Simulation summary

PET-OMAD-S (machine-learned potential) predicts that Ruddlesden-Popper distrontium stannate (I4/mmm) (-0.8% biaxial strain in the (110) plane) has a total energy per atom referenced to zero strain of 1.349 meV/atom and a half-trace of the in-plane stress tensor (compression negative) of -1.850 GPa.
LDA gives Al1 In1 N3 Sc1 (P3m1) (-0.75% biaxial strain in the (10-10) plane) (remark: doubtful) an electron band mass of 0.52 m0.
LDA predicts that LiH (Fm-3m) has an ε∞ (isotropic average) of 4.864, a static refractive index n(0) averaged over directions of 2.205 and a birefringence (ne − no) of 0.000. As measured, it has an electronic permittivity of 3.6 (NaCl type, infrared reflectivity oscillator fit) and a refractive index of 1.9 (prism indices at 436-589 nm extrapolated to infinite wavelength).
PBE gives Hg1 Na1 Sb1 (P6_3/mmc) (remark: without LO-TO splitting) a highest optical phonon frequency at Γ of 131 1/cm.
PBE gives Bi1 Pb1 (P4/mmm) (-3% biaxial strain in the (110) plane) a density ρ of 10.77 g/cc.
SCAN gives a sheet of S5 Se1 Sn3 (remark: doubtful) a VBM depth below vacuum of 6.64 eV.
PBE+D3(BJ) predicts that ordered In0.25Ga0.75S (P3m1) has a calculated VBM–CBM gap of 1.29 eV.
MACE-MPA-0 (machine-learned potential) predicts that Al1 Co1 Ti2 (P4/mmm) has an elastic constant C44 of 89.73 GPa, a Hill-averaged Poisson ratio of 0.360, a longitudinal wave speed cL in a polycrystal of 6.104 km/s, a S-wave velocity of the polycrystalline material of 2.851 km/s and a Debye temperature ΘD from the average sound velocity of 392.6 K.
PBEsol gives B4NPAs2 (P-42m) a formation energy from the elements of -0.05 eV/atom.
rVV10 gives C3 Si1 Sn4 (Pmm2) a V/N of 19.5 Å^3/atom.
PBEsol gives Ag5PS4Cl2 (Amm2) a V/N of 20.5 Å^3/atom. In the lab, it shows a volume of 21.53 Å³/atom (diffraction).
LDA gives C1 N1 Nb1 Ti1 (P4/mmm) a density of states within about 0.2 eV of the Fermi energy of 0.367 states/eV per atom and an avg. Fermi velocity vF of 7.387 10⁵ m/s.
AM05 gives Co5 Pd1 (Amm2) a net magnetic moment μ of 1.44 μ_B/atom.
HSE06 gives ideal β-cristobalite GeO2 (Fd-3m) a calculated Eg^dir of 4.600 eV. Measurements on GeO2 (rutile, P42/mnm) find a band gap of 4.68 eV (10 K, optical absorption).
PBE predicts that cadmium germanium nitride (R3m) has a formation energy from the elements of 0.34 eV/atom.
PBEsol predicts that Al1 Li4 O6 Ta1 (Amm2) (+3% biaxial strain in the (100) plane, other dimensions held) has a calculated Eg^dir of 3.672 eV.
r2SCAN+D3(BJ) gives HfSnS4 (P-3m1) (+1.6% uniaxial strain along [11-20]) (remark: doubtful) a hole effective mass (harmonic mean over directions) of 0.914 m0.
SevenNet-l3i5 (machine-learned potential) gives ordered Mg0.5Cd0.5S (R-3m) (-1.6% uniaxial strain along [11-20]) a total energy per atom referenced to zero strain of 1.457 meV/atom and a stress along the uniaxial loading direction (positive for tension) of -1.508 GPa.
PBEsol gives ordered Sn0.2Si0.8C (P3m1) (+0.75% biaxial strain in the (0001) plane) a cell length a of 3.199 angstrom, a c-axis length of 13.03 angstrom, a density ρ of 4.184 g/cc, an avg. NN distance rNN of 1.904 angstrom, a shortest Si–X distance (X in the first shell) of 1.846 angstrom and a longest Si bond length in the first coordination shell of 1.945 angstrom.
rev-vdW-DF2 gives Bi3 Ge1 Sb1 Te7 (P3m1) (-1.2% biaxial strain in the (0001) plane) a V/N of 32.6 Å^3/atom.
TPSS predicts that O6 Pb1 Sr2 Ti1 (P4/mmm) has a calculated Eg^dir of 1.020 eV.
rev-vdW-DF2 predicts that Cr2Fe2C (P4/mmm) (-2% uniaxial strain along [001]) (remark: doubtful: the average over energy may be far from the value at the Fermi level itself, and can even change the other way) has a density of states within about 0.2 eV of the Fermi energy of 0.926 states/eV per atom.
PBEsol predicts that A15 V3Ge (Pm-3n) has a V/N of 13.1 Å^3/atom. As measured, it has a volume of 13.48 Å³/atom (diffraction).
LDA predicts that manganese thiophosphate (C2/m) (+1.5% uniaxial strain along [010]) has a max. atomic spin moment ms of 4.340 μ_B. In the lab, unstrained MnPS3 (monoclinic layered, antiferromagnetic, C2/m) shows an ordered moment of 4.43 μB (for Mn, neutron powder diffraction).